Computed values

* CmSe2 (Fm-3m): rMS-RPBEl calculated band gap E_g 0.00 eV
* NpSeO5, 2D sheet: r²SCAN (remark: doubtful) average in-plane Young's modulus Y_2D 35.98 N/m
* V2HfBaO8 (P-3m1): GGA-PBEsol softest optical mode frequency at q = 0 (negative if unstable) -25.69 cm-1
* Pb7S5Se2 (C2/m), +1.5% biaxial strain in the (001) plane: r²SCAN atomic volume 27.9 Å³ per atom
* Zn2CaO3 (P3m1), at a pressure of 3 GPa: GGA-PBEsol lattice constant a 3.332 Å, unit cell dimension c 8.217 Å, theoretical density 4.600 g/cm^3, average nearest-neighbor distance 1.986 Å, shortest Zn–neighbor distance in the first coordination shell 1.936 Å, largest Zn–ligand distance in the first coordination shell 2.018 Å
* chalcopyrite copper gallium sulfide, under uniaxial strain of +0.75% in the [100] direction: HSE unit cell dimension c 10.50 Å, theoretical density 4.323 g/cm^3, average nearest-neighbor distance 2.300 Å, shortest Cu–neighbor distance in the first coordination shell 2.327 Å, largest Cu–ligand distance in the first coordination shell 2.328 Å, mean ε_trans -0.223 %; vs experimental value: unstrained CuGaS2 (chalcopyrite, I-42d): a = 5.348, c = 10.483 Å, density = 4.29 g/cm³
* NaMg2AlSeS3 (Cm), +2% biaxial strain in the (010) plane: GLLB-SC average electron effective mass 0.31 m_e
* AgSr5 (P4/mmm), -2% isotropic strain within the (100) plane: HSE atomic volume 46.2 Å³ per atom
* Ga3Au4La (P4/mmm): HISS (remark: without LO-TO splitting) ω_max(Γ) 227 cm-1
* InLa6Se8 (Fm-3m): MS-PBEl atomic volume 30.1 Å³ per atom
* GaNiRu2Zr4 (R-3m), under uniaxial strain of +0.8% in the [0001] direction: r²SCAN density of states N(E) averaged over approximately E_F ± 0.2 eV 0.746 states/eV per atom, strain-induced change in total energy 0.378 meV atom⁻¹, tension-positive uniaxial stress 0.857 GPa
* HgS (mercury sulfide) (P63/mmc): r²SCAN density of states N(E) averaged over approximately E_F ± 0.2 eV 0.198 states/eV per atom, average band velocity magnitude at E_F 3.731 10⁵ m/s
* AlZnRhIr (P4222): r²SCAN total-energy difference E − E(ordered F-43m) 2.713 meV atom⁻¹
* GaMnAg2Se4 (Ama2): SevenNet-0 (machine-learned potential) atomic volume 25.9 Å³ per atom
* C18H12N4 (P-1), -1.5% isotropic strain within the (001) plane: r²SCAN+D3(BJ) (remark: doubtful) average electron effective mass 1.33 m_e
* C6H2F4 (P21/c): PET-OMat-S+D3(BJ) (machine-learned potential) (remark: doubtful: it relaxed to a cell whose proportions differ from the given one's by over 8%) atomic volume 11.7 Å³ per atom; vs experimental value: volume = 11.81 Å³/atom (173 K, diffraction)
* NiPt4Fe5 (P4/mmm): PET-OMat-S (machine-learned potential) atomic volume 13.5 Å³ per atom
* AlMn4C2As (P-6m2), ferromagnetic order: r²SCAN+rVV10 calculated band gap E_g 0.00 eV
* Sr3SiO (Pnma): GGA-PBEsol (remark: doubtful: the gap is so narrow that the bands may be inverted) average electron effective mass 0.11 m_e
* Ge5SnS5Se (P3m1), -1.5% isotropic strain within the (10-10) plane: GGA-PBEsol (remark: doubtful: the cells may differ in a second way, such as a distortion that only some of them made, so their differences needn't come from the stated change) atomic volume 20.3 Å³ per atom
* RuIrMnTi (P42/mmc): GGA-PBEsol bulk modulus B 241 GPa
* orthorhombic iridium monosilicide, +1% isotropic strain within the (001) plane: TM density of states N(E) averaged over approximately E_F ± 0.2 eV 0.417 states/eV per atom, strain-induced change in total energy 2.867 meV atom⁻¹, average in-plane stress (σ_xx + σ_yy)/2 (tensile > 0) 3.436 GPa
* Al2Ag2TaGe (I4/mmm): PET-OMat-S (machine-learned potential) atomic volume 17.2 Å³ per atom
* ilmenite-type nickel titanate, under uniaxial strain of +1% in the [0001] direction: PBEsol+DMFT calculated band gap E_g 3.40 eV